{"formula": "Pd2Cd", "sg": "Fd-3m", "xc": "PET-MAD-S 1.6 (machine-learned potential)", "compression modulus [GPa]": 121}
{"formula": "NiCo4Hf5", "sg": "P4/mmm", "case": "(001)-plane biaxial strain: +3%", "xc": "r²SCAN+rVV10", "theoretical E_g [eV]": 0.00}
{"formula": "Mg2HgSeTe2", "sg": "I-4m2", "xc": "LDA", "effective mass of electrons [m_e]": 0.09}
{"formula": "TaAlPb2O6", "sg": "Fm-3m", "case": "using the Ba2AlTaO6 cell parameters", "xc": "AM05", "theoretical E_g [eV]": 2.67}
{"formula": "SnTiCa2O6", "sg": "Pmm2", "xc": "PBEsol", "ρ [g cm⁻³]": 4.529, "mean nearest-neighbour distance [angstrom]": 2.006, "lattice parameter a [angstrom]": 3.914, "b-axis lattice constant [angstrom]": 7.786, "unit cell dimension c [angstrom]": 4.124, "⟨d⟩ from the Ca site to its 12 NNs [angstrom]": 2.822}
{"formula": "AuCdIn8", "sg": "C222", "xc": "PET-OMat-S (machine-learned potential)", "V/N [A^3/atom]": 27.3}
{"formula": "TiZrSn2O6", "sg": "P4mm", "xc": "SCAN", "remark": "doubtful: it includes the strain energy of another functional's geometry", "E − E(Amm2) [meV/atom]": -12.04}
{"formula": "NiRu7", "sg": "Im-3m", "xc": "GFN1-xTB (tight binding)", "C11 [GPa]": -10.16, "C12 [GPa]": 247.1, "C44 [GPa]": 31.17}
{"formula": "Pb2HfTiO6", "sg": "Imm2", "xc": "mBJ", "theoretical E_g [eV]": 3.09}
{"formula": "BiIn3Au8", "sg": "P-6m2", "xc": "MACE-MPA-0 (machine-learned potential)", "remark": "without LO-TO splitting", "highest phonon wavenumber at q = 0 (without LO–TO splitting) [cm-1]": 143}
{"formula": "MoW2NbS8", "sg": "P3m1", "case": "under 2 GPa", "xc": "GFN1-xTB (tight binding)", "near-Fermi-level density of states (DOS, window half-width ≈ 0.4 eV) [states/eV per atom]": 0.257}
{"formula": "Ga5AlAs6", "sg": "Cm", "case": "+0.5% biaxial strain in the (001) plane", "xc": "CHGNet 0.3.0 (machine-learned potential)", "V/N [A^3/atom]": 23.8}
{"formula": "HfTiN2", "sg": "P-6m2", "xc": "PBE", "near-Fermi-level density of states (DOS, window half-width ≈ 0.2 eV) [states/eV per atom]": 0.271}
{"formula": "Al4AuV2", "sg": "Cmcm", "xc": "PBE", "maximum site-projected spin moment [μB]": 0.000}
{"formula": "perovskite CoKF3", "sg": "Pm-3m", "observed": "ordered moment = 3.33 μB (powder, for Co, neutron diffraction)", "xc": "PBEsol", "maximum site-projected spin moment [μB]": 2.524}
{"formula": "face-centered cubic Pt", "case": "(001)-plane biaxial strain: -0.5%", "observed": "unstrained Pt (cubic, Fm-3m): density = 21450 kg/m³ (293 K)", "xc": "PBE", "ρ [g cm⁻³]": 20.80, "mean nearest-neighbour distance [angstrom]": 2.791, "shortest Pt–neighbor distance in the first coordination shell [angstrom]": 2.791, "distance from Pt to its farthest first-shell neighbor [angstrom]": 2.809, "(001) out-of-plane strain [%]": 0.748}
{"formula": "NiSrO2", "sg": "Cmcm", "case": "ferromagnetic order", "xc": "r2SCAN", "magnetic moment [μB per atom]": 0.00}
{"formula": "HfKCsF6", "sg": "P3m1", "case": "(0001)-plane biaxial strain: +2.4%", "xc": "GW (G₀W₀@PBEsol)", "theoretical smallest direct gap [eV]": 10.51}
{"formula": "TaScO4", "sg": "Cmc21", "xc": "PBE", "ΔH_f [eV per atom]": -3.08}
{"formula": "VBiSe4", "sg": "P-6m2", "case": "(0001)-plane biaxial strain: +0.5%", "xc": "PBE+D3(BJ)", "near-Fermi-level density of states (DOS, window half-width ≈ 0.2 eV) [states/eV per atom]": 0.536, "spin polarisation in the vicinity of the Fermi level [%]": -5.11, "maximum site-projected spin moment [μB]": 0.982, "total energy per atom referenced to zero strain [meV/atom]": 0.337, "mean in-plane normal stress in the tension-positive convention [GPa]": 0.437}
{"formula": "MoAs", "sg": "I41md", "case": "using the NbAs cell parameters", "xc": "RPBE", "near-Fermi-level density of states (DOS, window half-width ≈ 0.2 eV) [states/eV per atom]": 0.767, "average electron speed at the Fermi level [10⁵ m/s]": 3.256}
{"formula": "Ta2Mo2CN3", "sg": "P3m1", "xc": "PBEsol", "near-Fermi-level density of states (DOS, window half-width ≈ 0.2 eV) [states/eV per atom]": 0.312}
{"formula": "TaNbN2", "sg": "P-6", "case": "+1% uniaxial strain along [0001]", "xc": "PBEsol", "near-Fermi-level density of states (DOS, window half-width ≈ 0.4 eV) [states/eV per atom]": 0.130, "total energy per atom referenced to zero strain [meV/atom]": 1.947, "σ_uniaxial (tensile > 0) [GPa]": 5.594}
{"formula": "Pt3Ga7", "sg": "Im-3m", "xc": "PBEsol", "ΔH_f [eV per atom]": -0.54}
{"formula": "CrAgS2", "sg": "R3m", "observed": "ordered moment = 2.66 μB (for Cr, at 1.5 K, by neutron diffraction, on a powder)", "xc": "PBE0", "maximum site-projected spin moment [μB]": 2.776}
{"formula": "AlGaIn2O6", "sg": "R3", "case": "(11-20)-plane biaxial strain: +1%", "xc": "MACE-MPA-0 (machine-learned potential)", "total energy per atom referenced to zero strain [meV/atom]": 1.974, "mean in-plane normal stress in the tension-positive convention [GPa]": 2.792}
{"formula": "BiSbSeTe2", "sg": "R3m", "xc": "PET-MAD-S 1.6+D3(BJ) (machine-learned potential)", "V/N [A^3/atom]": 31.7}
{"formula": "CsPbI3", "sg": "P4/mbm", "case": "-4.5% biaxial strain in the (001) plane, other dimensions held", "xc": "PBEsol", "theoretical E_g [eV]": 0.93}
{"formula": "Al6Ru3Ti", "sg": "Amm2", "case": "under 20 GPa", "xc": "r2SCAN", "distance from Al to its farthest first-shell neighbor [angstrom]": 2.989, "dilatation ΔV/V [%]": -9.123}
{"formula": "SnGe2SiO8", "sg": "Cmm2", "xc": "PET-MAD-S 1.6 (machine-learned potential)", "G_VRH [GPa]": 142.5, "VRH-averaged elastic modulus E [GPa]": 357.5}
{"formula": "InTe", "sg": "P63/mmc", "case": "uniaxial [11-20] strain of +0.75%", "xc": "r²SCAN+rVV10", "remark": "without LO-TO splitting", "highest phonon wavenumber at q = 0 (without LO–TO splitting) [cm-1]": 206}
{"formula": "WV2CrN4", "sg": "P-3m1", "xc": "SevenNet-0 (machine-learned potential)", "V/N [A^3/atom]": 9.1}